formula, space group, case, theory, remark, result, experiment
HfZr4C4, "I4/m, #87", -, PET-MAD-S 1.6 (machine-learned potential), without LO-TO splitting, top optical phonon 619 cm-1, -
Ag5Cu, "P-3m1, #164", -, DFT (PBEsol), -, density of states within about 0.4 eV of the Fermi level 0.251 states/eV per atom, -
modified spinel Mg2SiO4, -, "nickel replacing magnesium (site 2 of 3), on 1 of 16 sublattice sites", DD-r2SCANH, -, calculated widest gap near the Fermi level 8.468 eV; calculated gap between filled and empty levels 8.468 eV; net spin moment of the cell 2 μB; largest spin moment on one atom 1.799 μB, "undoped Mg2SiO4 (forsterite, Pnma): optical gap 7.5 eV (single crystal, onset of absorption, possibly excitonic, band gap may be higher, optical transmission)"
Al4Zr2C5, "C2/m, #12", "copper replacing aluminum (site 2 of 2), on 1 of 12 sublattice sites", hybrid DFT (HSE06), -, substitution energy 3.71 eV, -
Ti2Sn3Se10, "P-1, #2", "aluminum replacing tin (site 2 of 2), on 1 of 6 sublattice sites", rVV10, -, density of states within about 0.4 eV of the Fermi level 0.416 states/eV per atom, -
(001)-oriented EuIrSn2 surface, "Cmcm, #63", slab thickness = 15.0 Å, HISS, -, work function 4.11 eV, -
CrCoP, Pnma, "(010) surface, 3.5 Å film", HSE12, doubtful, work function 4.63 eV, -
ZrTi3Si4O16, "C2, #5", -, DFT (PBEsol), doubtful: it relaxed to a cell whose proportions differ from the given one's by over 8%, volume 9.1 Å³/atom, -
CeU3B3C5, "Pmm2, #25", -, SevenNet-0 (machine-learned potential), doubtful: the cell and its end members may not have kept one structure, energy of mixing from U4B3C5 and Ce4B3C5 in the Pmm2 structure 13.30 meV/atom, -
GaAl3N3Sb, P3m1, "sheet, 1 layer", r2SCAN+rVV10, doubtful, cleavage energy 0.56 J/m2, -
(110)-oriented Pd3Ni2 surface, "C2/c, #15", slab thickness = 8.2 Å, hybrid DFT (HSE06), doubtful: it includes the strain energy of another functional's geometry, surface energy 1.46 J/m2, -
MoPt2, Cmmm, -, DFT (PBEsol), -, volume 15.1 Å³/atom, MoPt2 (Immm): volume 14.77 Å³/atom (diffraction)
(010)-oriented Ni8ZnSi2 surface, "Immm, #71", slab thickness = 9.3 Å, DFT (r2SCAN), -, work function 4.94 eV, -
(10-10)-oriented Ag2Cr2TiSe6 surface, "P-31m, #162", slab thickness = 10.8 Å, hybrid DFT (HSE06), -, net moment 0.55 μB/atom, -
(0001)-oriented Fe3As surface, "P6_3/mmc, #194", slab thickness = 4.2 Å, HSE03, -, density of states within about 0.2 eV of the Fermi level 0.478 states/eV per atom; spin polarisation near the Fermi level -24.42 %; largest spin moment on one atom 3.258 μB, -
α′-Ag3In, Pm-3m, "(111) surface, 7.2 Å film", hybrid DFT (HSE06), -, calculated band gap 0.00 eV, -